B2 YAu (Pm3̄m, cubic); DFT-r2SCAN; bulk modulus: 95 GPa
tetragonal TiZnAl₂ (P4/mmm, tetragonal); DFT-r2SCAN; bulk modulus: 117 GPa
rhombohedral Sc₄SbTe₃ (R3̄m, rhombohedral); r2SCAN+rVV10; bulk modulus: 69 GPa
rutile titanium dioxide; r2SCAN+rVV10; bulk modulus: 241 GPa; vs experimental value: bulk modulus 206 GPa (rutile)
hexagonal La₅CuBi₃ (P6₃/mcm, hexagonal); DFT-PBEsol; bulk modulus: 58 GPa
orthorhombic Nd₃SbSe₂ (Immm, orthorhombic); DFT-r2SCAN; bulk modulus: 70 GPa
B20 rhodium germanide (P2₁3, cubic); DFT-r2SCAN; bulk modulus: 97 GPa
rhombohedral Sc₂N (R3̄m, rhombohedral); DFT-r2SCAN; bulk modulus: 106 GPa
monoclinic CuV₅O₁₂ (C2/m, monoclinic); r2SCAN+U; bulk modulus: 105 GPa
orthorhombic Sr₃AlAs₃ (Cmce, orthorhombic); DFT-r2SCAN; bulk modulus: 46 GPa
monoclinic GaNb₃O₉ (C2/c, monoclinic); DFT-r2SCAN; bulk modulus: 21 GPa
rhombohedral KLi₃Fe(C₂O₄)₃ (R3̄c, rhombohedral); r2SCAN+U; bulk modulus: 38 GPa
delafossite copper aluminum oxide (R3̄m, rhombohedral); DFT-r2SCAN; bulk modulus: 188 GPa; vs experimental value: bulk modulus 200 GPa (high-pressure X-ray diffraction)
ErPO4 (I41/amd); DFT-r2SCAN; bulk modulus: 161 GPa; vs experimental value: bulk modulus 168 GPa
rock-salt MgS (Fm-3m); DFT-PBEsol; bulk modulus: 78 GPa; vs experimental value: bulk modulus 78.9 GPa
triclinic Gd₃LuMo₆O₂₄ (P1, triclinic); DFT-r2SCAN; bulk modulus: 70 GPa
hexagonal ScPdSn (P6̄2c, hexagonal); DFT-r2SCAN; bulk modulus: 114 GPa
Cu2ZnGeTeS3 (Cm); DFT-r2SCAN; bulk modulus: 73 GPa
RbBa2Bi3O9 (P-3m1); DFT-r2SCAN; bulk modulus: 120 GPa
monoclinic La₈P₄Se₃ (C2/m, monoclinic); DFT-r2SCAN; bulk modulus: 67 GPa
rhombohedral Lu₂Rh₃Ge (R3̄m, rhombohedral); DFT-r2SCAN; bulk modulus: 159 GPa
orthorhombic PbTi₂O₆ (Pbcn, orthorhombic); DFT-r2SCAN; bulk modulus: 187 GPa
rhombohedral RbErTe₂ (R3̄m, rhombohedral); r2SCAN+rVV10; bulk modulus: 33 GPa
tetragonal Zn₂GeSiP₄ (I4̄, tetragonal); r2SCAN+rVV10; bulk modulus: 91 GPa